Relaxed structures from a DFT study of Ru on Zn's site in ZnO (P63mc)

They can include metastable forms, forms that only their symmetry keeps from distorting, and reference structures, such as a clean host or a free molecule. Many lattices were held, and may come from another functional.

A supercell with the defect (36 O, 1 Ru and 35 Zn atoms, charge +2), relaxed in r2SCAN:
72
Lattice="9.7223 0 0 4.8612 8.4198 0 0 0 10.4402" pbc="T T T"
Zn 9.722 7.484 0.014
Zn 3.321 1.91 0.064
Zn 6.4 1.911 0.064
Zn 8.026 4.728 0.064
Zn 11.417 4.727 0.065
Zn 6.486 7.394 0.064
Zn 12.957 7.393 0.065
O 9.722 1.871 1.797
O 3.249 1.876 2.011
O 6.472 1.876 2.011
O 4.86 4.677 1.965
O 8.091 4.682 2.011
O 11.351 4.682 2.011
O 6.48 7.473 2.011
O 9.721 7.483 1.98
O 12.963 7.473 2.011
Zn 1.618 0.936 2.548
Zn 8.103 0.936 2.548
Zn 9.721 3.74 2.548
Zn 4.86 0.917 2.646
Zn 3.258 3.752 2.642
Zn 6.463 3.752 2.641
Zn 4.86 6.528 2.641
Zn 8.116 6.557 2.646
Zn 11.326 6.557 2.647
O 1.62 0.935 4.575
O 4.86 0.926 4.612
O 8.101 0.935 4.575
O 3.244 3.743 4.609
O 6.476 3.743 4.608
O 9.721 3.741 4.575
O 4.86 6.543 4.608
O 8.108 6.552 4.613
O 11.335 6.552 4.613
Zn 9.722 1.87 4.915
Zn 3.254 1.877 5.208
Zn 6.466 1.878 5.208
Zn 4.86 4.676 5.244
Zn 8.087 4.685 5.208
Zn 11.356 4.685 5.209
Zn 6.481 7.467 5.208
Zn 9.721 7.483 5.246
Zn 12.962 7.467 5.208
O 3.241 1.876 7.198
O 6.479 1.876 7.198
O 4.86 4.677 7.224
O 8.096 4.676 7.198
O 11.347 4.676 7.198
O 6.477 7.48 7.198
O 9.722 7.484 7.226
O 12.966 7.479 7.198
Zn 1.691 0.894 7.777
Zn 4.86 0.935 7.816
Zn 8.029 0.893 7.778
Zn 3.243 3.744 7.824
Zn 6.477 3.744 7.824
Zn 9.721 3.824 7.778
Zn 4.861 6.544 7.824
Zn 8.101 6.548 7.816
Zn 11.342 6.549 7.816
O 9.721 1.87 7.96
O 4.861 0.933 9.807
O 3.227 3.734 9.813
O 6.494 3.734 9.813
O 8.103 6.55 9.806
O 11.34 6.549 9.807
O 4.86 6.563 9.813
O 1.63 0.929 9.895
O 8.09 0.928 9.895
O 9.722 3.754 9.896
Ru 9.722 1.87 10.116
Zn 4.861 4.677 10.433

A supercell with the defect (96 O, 1 Ru and 95 Zn atoms, charge +2), relaxed in r2SCAN:
192
Lattice="12.9631 0 0 6.4815 11.2264 0 0 0 15.6603" pbc="T T T"
Zn 12.964 7.497 0.003
Zn 11.354 10.285 0.002
Zn 14.573 10.285 0.002
Zn 3.331 1.91 0.064
Zn 9.632 1.909 0.064
Zn 11.266 4.738 0.065
Zn 14.663 4.737 0.065
Zn 8.115 10.194 0.064
Zn 17.812 10.194 0.063
O 12.961 1.87 1.766
O 3.238 1.874 2.008
O 6.48 1.867 1.969
O 9.722 1.874 2.007
O 4.859 4.676 1.965
O 8.103 4.677 1.965
O 11.339 4.674 2.008
O 14.585 4.674 2.008
O 6.481 7.485 1.965
O 9.726 7.486 1.97
O 12.963 7.482 1.974
O 16.199 7.485 1.969
O 8.097 10.29 2.007
O 11.341 10.291 1.973
O 14.584 10.291 1.973
O 17.827 10.289 2.007
Zn 1.592 0.95 2.586
Zn 4.87 0.927 2.629
Zn 8.089 0.926 2.629
Zn 11.366 0.948 2.587
Zn 6.481 3.741 2.605
Zn 12.962 3.71 2.587
Zn 3.256 3.751 2.642
Zn 9.705 3.75 2.642
Zn 4.86 6.548 2.605
Zn 8.102 6.549 2.605
Zn 11.344 6.561 2.629
Zn 14.58 6.56 2.629
Zn 6.48 9.336 2.642
Zn 16.19 9.349 2.629
Zn 9.734 9.35 2.629
Zn 12.962 9.355 2.611
O 1.597 0.949 4.567
O 4.861 0.935 4.597
O 8.103 0.935 4.597
O 11.366 0.949 4.567
O 3.242 3.743 4.606
O 6.482 3.744 4.58
O 9.722 3.743 4.606
O 12.963 3.716 4.567
O 4.862 6.55 4.58
O 8.102 6.55 4.58
O 11.345 6.549 4.597
O 14.582 6.549 4.597
O 6.482 9.355 4.606
O 9.723 9.357 4.597
O 12.964 9.356 4.584
O 16.203 9.357 4.597
Zn 3.236 1.866 5.209
Zn 6.482 1.878 5.22
Zn 9.728 1.866 5.209
Zn 4.869 4.683 5.22
Zn 8.096 4.683 5.22
Zn 11.35 4.676 5.209
Zn 14.576 4.676 5.209
Zn 6.482 7.477 5.22
Zn 9.718 7.482 5.22
Zn 12.964 7.49 5.225
Zn 16.209 7.482 5.22
Zn 8.104 10.299 5.209
Zn 11.348 10.289 5.224
Zn 14.58 10.289 5.224
Zn 17.823 10.299 5.209
Zn 12.963 1.872 5.274
O 3.242 1.87 7.195
O 6.481 1.876 7.198
O 9.719 1.871 7.196
O 4.863 4.679 7.198
O 8.098 4.68 7.198
O 11.341 4.68 7.196
O 14.583 4.679 7.195
O 6.481 7.481 7.198
O 9.717 7.482 7.198
O 12.962 7.485 7.202
O 16.207 7.482 7.198
O 8.103 10.289 7.195
O 11.343 10.29 7.201
O 14.582 10.291 7.201
O 17.822 10.289 7.195
O 12.962 1.871 7.279
Zn 1.658 0.912 7.814
Zn 4.869 0.934 7.816
Zn 8.092 0.934 7.817
Zn 11.302 0.913 7.815
Zn 3.247 3.746 7.81
Zn 6.48 3.744 7.824
Zn 9.714 3.746 7.811
Zn 12.962 3.787 7.815
Zn 4.862 6.547 7.824
Zn 8.099 6.548 7.825
Zn 11.339 6.557 7.817
Zn 14.585 6.556 7.817
Zn 6.481 9.347 7.811
Zn 9.727 9.348 7.817
Zn 16.197 9.349 7.817
Zn 12.962 9.355 7.826
O 1.636 0.927 9.846
O 4.864 0.933 9.802
O 8.1 0.934 9.802
O 11.328 0.927 9.847
O 3.242 3.744 9.799
O 6.482 3.742 9.808
O 9.722 3.744 9.8
O 12.963 3.76 9.847
O 4.861 6.55 9.808
O 8.104 6.55 9.808
O 11.345 6.553 9.803
O 14.582 6.553 9.802
O 6.483 9.355 9.8
O 9.727 9.356 9.803
O 12.964 9.356 9.808
O 16.2 9.356 9.802
Zn 12.964 1.872 10.079
Zn 3.276 1.888 10.426
Zn 6.482 1.873 10.422
Zn 9.689 1.888 10.427
Zn 4.868 4.682 10.425
Zn 8.097 4.682 10.425
Zn 11.313 4.701 10.428
Zn 14.615 4.7 10.427
Zn 6.482 7.478 10.425
Zn 9.723 7.485 10.423
Zn 12.964 7.49 10.425
Zn 16.205 7.485 10.422
Zn 8.107 10.254 10.427
Zn 11.348 10.29 10.424
Zn 14.581 10.29 10.424
Zn 17.821 10.253 10.427
O 3.249 1.88 12.417
O 6.481 1.874 12.409
O 9.712 1.88 12.418
O 4.86 4.677 12.412
O 8.102 4.678 12.412
O 11.33 4.681 12.419
O 14.595 4.681 12.418
O 6.481 7.485 12.412
O 9.72 7.483 12.41
O 12.963 7.481 12.412
O 16.205 7.483 12.409
O 8.099 10.279 12.419
O 11.34 10.293 12.412
O 14.585 10.293 12.411
O 17.827 10.278 12.418
Zn 1.694 0.893 12.984
Zn 4.878 0.93 13.033
Zn 8.083 0.93 13.032
Zn 11.267 0.892 12.984
Zn 6.481 3.744 13.031
Zn 3.255 3.75 13.046
Zn 9.707 3.751 13.046
Zn 12.963 3.828 12.985
Zn 4.862 6.548 13.031
Zn 8.1 6.548 13.031
Zn 11.338 6.566 13.034
Zn 14.586 6.566 13.033
Zn 6.481 9.338 13.046
Zn 9.736 9.343 13.034
Zn 16.189 9.343 13.033
Zn 12.963 9.355 13.029
O 12.961 1.87 13.163
O 4.852 0.932 15.019
O 8.11 0.932 15.018
O 3.229 3.736 15.032
O 6.483 3.735 15.016
O 9.737 3.735 15.032
O 11.352 6.544 15.019
O 14.576 6.543 15.019
O 4.855 6.554 15.016
O 8.109 6.553 15.016
O 6.482 9.372 15.032
O 9.722 9.366 15.019
O 12.963 9.356 15.013
O 16.204 9.364 15.019
O 1.632 0.932 15.099
O 11.328 0.928 15.098
O 12.966 3.753 15.1
Ru 12.961 1.869 15.324
Zn 6.482 1.869 15.656
Zn 4.877 4.687 15.651
Zn 8.088 4.687 15.651
Zn 6.483 7.468 15.651
Zn 9.725 7.486 15.657
Zn 16.202 7.486 15.656
